Calculated properties

crystal  symmetry  lab value  functional  result
Cs3Tl2Br5Cl2  I4/mmm  -  r2SCAN+rVV10  bare intraband plasma frequency ħω_p 2.36 eV; lowest principal unscreened plasma frequency 0.08 eV; lowest bulk plasmon energy 1.45 eV; interband absorption edge 2.13 eV; photon-energy span of the clear window above the plasmon 0.68 eV; absorptance averaged over the solar spectrum in the opaque limit 73 %
tetragonal Sr2Pt3Zn4Ga  P-4m2  -  r2SCAN  bare intraband plasma frequency ħω_p 4.74 eV; lowest principal unscreened plasma frequency 3.87 eV; lowest bulk plasmon energy 11.57 eV; −ε1/ε2 at 633 nm 0.64; absorptance averaged over the solar spectrum in the opaque limit 33 %; luminous transmittance T_lum for a 10 nm thin film 31 %
orthorhombic Ba2Ga5Ge  Cmcm  -  r2SCAN  bare intraband plasma frequency ħω_p 2.50 eV; lowest principal unscreened plasma frequency 2.15 eV; lowest bulk plasmon energy 11.72 eV; absorptance averaged over the solar spectrum in the opaque limit 45 %; luminous transmittance T_lum for a 10 nm thin film 21 %; spectral extent of optical hyperbolicity 0.00 eV
tetragonal MgIn3  P4/mmm  -  r2SCAN  bare intraband plasma frequency ħω_p 8.59 eV; lowest principal unscreened plasma frequency 7.78 eV; lowest bulk plasmon energy 11.23 eV; −ε1/ε2 at 633 nm 2.5; absorptance averaged over the solar spectrum in the opaque limit 10 %; luminous transmittance T_lum for a 10 nm thin film 15 %
cubic ruthenium monohydride  Fm-3m  -  r2SCAN  bare intraband plasma frequency ħω_p 8.74 eV; lowest bulk plasmon energy 6.77 eV; −ε1/ε2 at 633 nm 0.61; absorptance averaged over the solar spectrum in the opaque limit 24 %; luminous transmittance T_lum for a 10 nm thin film 15 %; absorptive part ε2 of the interband dielectric function averaged from 800 to 2500 nm 43
tetragonal VWRh2  P4/mmm  -  r2SCAN  bare intraband plasma frequency ħω_p 7.20 eV; lowest bulk plasmon energy 10.15 eV; absorptance averaged over the solar spectrum in the opaque limit 35 %; luminous transmittance T_lum for a 10 nm thin film 10 %; spectral extent of optical hyperbolicity 0.00 eV; absorptive part ε2 of the interband dielectric function averaged from 800 to 2500 nm 21
orthorhombic CaCoGa4  Pmma  -  r2SCAN  bare intraband plasma frequency ħω_p 3.67 eV; lowest principal unscreened plasma frequency 3.16 eV; lowest bulk plasmon energy 14.28 eV; absorptance averaged over the solar spectrum in the opaque limit 43 %; luminous transmittance T_lum for a 10 nm thin film 15 %; spectral extent of optical hyperbolicity 0.00 eV
tetragonal Li4Rh2TlIn  P-4m2  -  r2SCAN  bare intraband plasma frequency ħω_p 5.91 eV; lowest principal unscreened plasma frequency 5.84 eV; lowest bulk plasmon energy 11.73 eV; −ε1/ε2 at 633 nm 0.88; absorptance averaged over the solar spectrum in the opaque limit 30 %; luminous transmittance T_lum for a 10 nm thin film 37 %
orthorhombic RhPtZnGa  Pmmm  -  r2SCAN  bare intraband plasma frequency ħω_p 5.06 eV; lowest principal unscreened plasma frequency 4.14 eV; lowest bulk plasmon energy 17.91 eV; −ε1/ε2 at 633 nm 0.13; absorptance averaged over the solar spectrum in the opaque limit 41 %; luminous transmittance T_lum for a 10 nm thin film 29 %
monoclinic Y4PdTeSe2  P2/m  -  r2SCAN+rVV10  bare intraband plasma frequency ħω_p 3.00 eV; lowest principal unscreened plasma frequency 2.45 eV; lowest bulk plasmon energy 15.20 eV; absorptance averaged over the solar spectrum in the opaque limit 55 %; luminous transmittance T_lum for a 10 nm thin film 53 %; spectral extent of optical hyperbolicity 0.00 eV
tetragonal Ta2Nb2Pd  I4/mmm  -  r2SCAN  bare intraband plasma frequency ħω_p 4.68 eV; lowest principal unscreened plasma frequency 4.03 eV; lowest bulk plasmon energy 12.82 eV; −ε1/ε2 at 633 nm 0.29; absorptance averaged over the solar spectrum in the opaque limit 33 %; luminous transmittance T_lum for a 10 nm thin film 18 %
cubic V2WCr  Fm-3m  -  r2SCAN  bare intraband plasma frequency ħω_p 5.03 eV; lowest bulk plasmon energy 12.13 eV; absorptance averaged over the solar spectrum in the opaque limit 37 %; luminous transmittance T_lum for a 10 nm thin film 14 %; absorptive part ε2 of the interband dielectric function averaged from 800 to 2500 nm 48
CaCu4As3  P4/mmm  -  r2SCAN  bare intraband plasma frequency ħω_p 3.88 eV; lowest bulk plasmon energy 15.90 eV; absorptance averaged over the solar spectrum in the opaque limit 52 %; luminous transmittance T_lum for a 10 nm thin film 35 %; spectral extent of optical hyperbolicity 0.00 eV; absorptive part ε2 of the interband dielectric function averaged from 800 to 2500 nm 18
La2Ni2GeP  P-6m2  -  r2SCAN  bare intraband plasma frequency ħω_p 2.92 eV; lowest principal unscreened plasma frequency 0.96 eV; lowest bulk plasmon energy 14.08 eV; absorptance averaged over the solar spectrum in the opaque limit 49 %; luminous transmittance T_lum for a 10 nm thin film 36 %; spectral extent of optical hyperbolicity 0.00 eV
rhombohedral Ca2RuAl3  R-3m  -  r2SCAN  bare intraband plasma frequency ħω_p 4.12 eV; lowest principal unscreened plasma frequency 3.86 eV; lowest bulk plasmon energy 14.36 eV; −ε1/ε2 at 633 nm 0.12; absorptance averaged over the solar spectrum in the opaque limit 41 %; luminous transmittance T_lum for a 10 nm thin film 26 %
monoclinic Ca3TaNb2N6  C2/m  -  r2SCAN  bare intraband plasma frequency ħω_p 4.71 eV; lowest principal unscreened plasma frequency 3.48 eV; lowest bulk plasmon energy 14.01 eV; absorptance averaged over the solar spectrum in the opaque limit 55 %; luminous transmittance T_lum for a 10 nm thin film 58 %; spectral extent of optical hyperbolicity 0.23 eV
tetragonal TaPt6Cu  P4/mmm  -  r2SCAN  bare intraband plasma frequency ħω_p 4.46 eV; lowest principal unscreened plasma frequency 4.05 eV; absorptance averaged over the solar spectrum in the opaque limit 37 %; luminous transmittance T_lum for a 10 nm thin film 9 %; spectral extent of optical hyperbolicity 0.00 eV; absorptive part ε2 of the interband dielectric function averaged from 800 to 2500 nm 40
tetragonal NbCu3Zn2  P4/mmm  -  r2SCAN  bare intraband plasma frequency ħω_p 6.61 eV; lowest principal unscreened plasma frequency 4.75 eV; lowest bulk plasmon energy 14.13 eV; −ε1/ε2 at 633 nm 1.1; absorptance averaged over the solar spectrum in the opaque limit 29 %; luminous transmittance T_lum for a 10 nm thin film 42 %
ZrCoIn  P-62m  -  r2SCAN  bare intraband plasma frequency ħω_p 2.02 eV; lowest principal unscreened plasma frequency 1.64 eV; lowest bulk plasmon energy 14.22 eV; absorptance averaged over the solar spectrum in the opaque limit 46 %; luminous transmittance T_lum for a 10 nm thin film 16 %; spectral extent of optical hyperbolicity 0.00 eV
monoclinic BaGaAs  C2/m  -  r2SCAN+rVV10  bare intraband plasma frequency ħω_p 1.54 eV; lowest principal unscreened plasma frequency 1.27 eV; lowest bulk plasmon energy 11.00 eV; interband absorption edge 0.42 eV; absorptance averaged over the solar spectrum in the opaque limit 63 %; luminous transmittance T_lum for a 10 nm thin film 39 %
hexagonal aluminum  P-62m  Al (Fm-3m): plasma energy 12.5 eV (Drude fit to optical data)  r2SCAN  bare intraband plasma frequency ħω_p 10.07 eV; lowest principal unscreened plasma frequency 9.66 eV; lowest bulk plasmon energy 15.90 eV; −ε1/ε2 at 633 nm 3.5; absorptance averaged over the solar spectrum in the opaque limit 6 %; luminous transmittance T_lum for a 10 nm thin film 8 %
hexagonal YNi3B2  P6/mmm  -  r2SCAN  bare intraband plasma frequency ħω_p 5.26 eV; lowest principal unscreened plasma frequency 4.48 eV; lowest bulk plasmon energy 13.54 eV; −ε1/ε2 at 633 nm 0.36; absorptance averaged over the solar spectrum in the opaque limit 42 %; luminous transmittance T_lum for a 10 nm thin film 38 %
tetragonal LaNi2GaP  P4/nmm  -  r2SCAN  bare intraband plasma frequency ħω_p 4.32 eV; lowest principal unscreened plasma frequency 3.64 eV; lowest bulk plasmon energy 14.60 eV; −ε1/ε2 at 633 nm 0.02; absorptance averaged over the solar spectrum in the opaque limit 45 %; luminous transmittance T_lum for a 10 nm thin film 35 %
monoclinic Mg2CuGa2  C2/m  -  r2SCAN  bare intraband plasma frequency ħω_p 6.38 eV; lowest principal unscreened plasma frequency 5.67 eV; lowest bulk plasmon energy 13.46 eV; −ε1/ε2 at 633 nm 0.40; absorptance averaged over the solar spectrum in the opaque limit 29 %; luminous transmittance T_lum for a 10 nm thin film 19 %